DFT results

Ba2ZnAl7 [P-4m2], neutral Al vacancy (site 1 of 5), 40-atom cell / r2SCAN / density of states N(E) averaged over approximately E_F ± 0.4 eV 0.318 states/eV per atom
RhTi2N [R-3m, rhombohedral] / PBEsol / E_form -1.28 eV/atom
Pd4Pt2GeSi2 [P1, triclinic], neutral missing silicon atom (v_Si) (site 2 of 2), 27-atom simulation cell / PBEsol / density of states N(E) averaged over approximately E_F ± 0.4 eV 0.376 states/eV per atom
Co9PdB4P2 [C2/m], far pair / PBEsol / density of states N(E) averaged over approximately E_F ± 0.4 eV 0.904 states/eV per atom / spin polarization near E_F -17.67 % / net spin magnetisation per cell 5.311 Bohr magnetons / largest local magnetic moment (spin contribution) 0.555 Bohr magnetons / pairwise interaction energy ΔE_int (positive = repulsive) -0.179 eV
AuNi2MgN [P4/mmm, tetragonal], substitutional cadmium impurity at the magnesium site (Cd_Mg), 1 in every 6 substituted / r2SCAN / density of states N(E) averaged over approximately E_F ± 0.4 eV 0.613 states/eV per atom
Al2BAs3 [I-4m2, tetragonal], substitutional silicon impurity at the boron site (Si_B), 1 in every 5 substituted / HSE06 / theoretical largest eigenvalue gap in the neighborhood of the Fermi level 1.268 eV / theoretical HOMO-LUMO energy gap ΔE_HL 0.000 eV
Co3Mn3Si2 (11-20) surface [R3m, rhombohedral], 7.9 Å slab / r2SCAN / vacuum work function 4.45 eV
SnPb5S5Te [Cm, monoclinic], neutral native lead interstitial (Pb_i), 36-atom simulation cell, with respect to the elemental phases / r2SCAN+rVV10 / formation energy E_f 1.07 eV
Au3Sb2 (010) surface [Pbam, orthorhombic], 12.6 Å slab / PBEsol / surface formation energy 0.48 J/m^2
K2YBiS4 [P2/m], Sb substituting for Bi, 1 in 4 / HISS+SOC / theoretical largest eigenvalue gap in the neighborhood of the Fermi level 2.232 eV / theoretical HOMO-LUMO energy gap ΔE_HL 2.232 eV
GaZr2N [P63/mmc, hexagonal], neutral native gallium interstitial (Ga_i), 32-atom simulation cell / PBEsol / density of states N(E) averaged over approximately E_F ± 0.4 eV 0.373 states/eV per atom
Fe2CoNi4 [R3m] / r2SCAN / magnetic moment per atom 1.46 μB per atom
Hg2ZnTe3 [Cc], (010) surface, 6.8 Å film / HSE06 / conduction band minimum below the vacuum level 3.74 eV
Mn2CoZn [F-43m] / PBEsol (remark: doubtful) / second-order elastic constant C12 138.7 GPa / second-order elastic constant C44 128.8 GPa / largest local magnetic moment (spin contribution) 2.638 Bohr magnetons / ν_VRH 0.300 / speed of sound (longitudinal, polycrystalline) 5.516 km s⁻¹ / transverse elastic wave velocity in the polycrystal 2.948 km s⁻¹
Au3Yb [Pmmn, orthorhombic] / PBEsol / a-axis length 4.938 angstrom / cell parameter along the b axis 5.890 angstrom / c lattice constant 5.197 angstrom / ρ 16.79 g/cm^3 / mean nearest-neighbour (NN) spacing 2.923 angstrom / min. internuclear distance 2.912 angstrom [expt.: a = 4.928, b = 5.98, c = 5.077 Å (diffraction, on the paper's own axes)]
Ni2PdCoFe4 [Pm, monoclinic], neutral missing palladium atom (v_Pd) (next to 2 Co, 8 Fe and 3 Pd), 48-atom simulation cell, with respect to the elemental phases / SevenNet-l3i5 (machine-learned potential) / formation energy E_f 2.37 eV